DFT results

r2SCAN gives the tin lead silicide Sn2PbSi in P3m1, No. 156 a softest optical mode frequency at q = 0 (negative if unstable) of 23.48 cm⁻¹.
PBEsol predicts that Pb5SSe3Te in I4mm, No. 107 (-2.25% uniaxial strain along [001]) has a softest optical mode frequency at q = 0 (negative if unstable) of -40.38 cm⁻¹.
PBEsol gives the Y-Rh compound YRh in P6_3/mmc, No. 194 a softest optical mode frequency at q = 0 (negative if unstable) of 114.2 cm⁻¹, a basal-plane resistivity due to electron-phonon scattering at room temperature of 17.94 micro-ohm cm, a phonon-limited electrical resistivity ρ_c at room temperature of 16.72 micro-ohm cm, an electron-phonon mass enhancement parameter λ of 0.204 and an electronic MFP λ_e (T = 300 K) of 11.87 nm.
PBEsol predicts that the manganese iron boride Mn2FeB2 in Cmmm, No. 65 has a softest optical mode frequency at q = 0 (negative if unstable) of 192.8 cm⁻¹.
r2SCAN predicts that the zinc indium gallium oxide Zn2InGa3O8 in R-3m, No. 166 has a softest optical mode frequency at q = 0 (negative if unstable) of 105.7 cm⁻¹, a lattice thermal conductivity at room temperature, averaged over x, y and z of 16.40 W/(m K), a 300 K lattice thermal conductivity (LTC) transverse to the c axis of 15.31 W/(m K), a c-axis component of the lattice thermal conductivity tensor at room temperature of 18.58 W/(m K) and a lattice thermal conductivity (κ_xx + κ_yy + κ_zz)/3 at room temperature with one isotope per element of 16.59 W/(m K).
MACE-MPA-0 (machine-learned potential) gives the barium titanium tantalum oxide Ba2TiTaO6 in Fm-3m, No. 225 a softest optical mode frequency at q = 0 (negative if unstable) of 117.0 cm⁻¹.
PBEsol gives SrCuPF in P4/nmm, No. 129 (on the lattice of SrCuAsF) a softest optical mode frequency at q = 0 (negative if unstable) of 73.95 cm⁻¹.
PBEsol gives the Fe-Ru-Cd compound Fe2RuCd3 in P4/mmm, No. 123 a softest optical mode frequency at q = 0 (negative if unstable) of 95.50 cm⁻¹.
r2SCAN gives β-cristobalite-type GeO2 in I-42d (+1% biaxial strain in the (001) plane) a softest optical mode frequency at q = 0 (negative if unstable) of 148.4 cm⁻¹, a lattice thermal conductivity at room temperature, averaged over x, y and z of 10.98 W/(m K), a 300 K lattice thermal conductivity (LTC) transverse to the c axis of 12.52 W/(m K), a c-axis component of the lattice thermal conductivity tensor at room temperature of 7.905 W/(m K) and a lattice thermal conductivity (κ_xx + κ_yy + κ_zz)/3 at room temperature with one isotope per element of 11.13 W/(m K). In the lab, GeO2 (P42/mnm) shows a thermal conductivity of 52.9 W/(m K) (film, 1100 nm, along c, 300 K, time-domain thermoreflectance).
PBEsol gives LuGe2TaO8 in I-4 a softest optical mode frequency at q = 0 (negative if unstable) of 132.7 cm⁻¹, an average high-frequency dielectric constant of 5.013, a lattice thermal conductivity at room temperature, averaged over x, y and z of 6.976 W/(m K), a 300 K lattice thermal conductivity (LTC) transverse to the c axis of 7.762 W/(m K), a lattice thermal conductivity (κ_xx + κ_yy + κ_zz)/3 at room temperature with one isotope per element of 7.007 W/(m K) and a mean long-wavelength refractive index of 2.239.
HSE12s predicts that A15 Ta3Au (+1% uniaxial strain along [001], other dimensions held) has a softest optical mode frequency at q = 0 (negative if unstable) of 76.22 cm⁻¹.
LDA gives Na2InGaSe4 in I-4 (at 1.5 GPa) (remark: doubtful: it relaxed to a cell whose proportions differ from the given one's by over 8%) a softest optical mode frequency at q = 0 (negative if unstable) of 45.42 cm⁻¹.
r2SCAN predicts that the francium thallium niobium sulfide FrTl2NbS4 in I-42m, No. 121 (-0.8% uniaxial strain along [110]) has a softest optical mode frequency at q = 0 (negative if unstable) of 25.39 cm⁻¹, an average high-frequency dielectric constant of 5.039 and a mean long-wavelength refractive index of 2.245.
PET-OMat-S (machine-learned potential) predicts that the Li-Ta-Ru-Pb compound LiTaRuPb in F-43m, No. 216 has a softest optical mode frequency at q = 0 (negative if unstable) of 125.8 cm⁻¹.
PET-OMat-S (machine-learned potential) predicts that the lithium gadolinium arsenide Li3GdAs2 in P-3m1, No. 164 has a softest optical mode frequency at q = 0 (negative if unstable) of 109.7 cm⁻¹.
MACE-MPA-0 (machine-learned potential) gives rhombohedral nickel carbide a softest optical mode frequency at q = 0 (negative if unstable) of 119.7 cm⁻¹.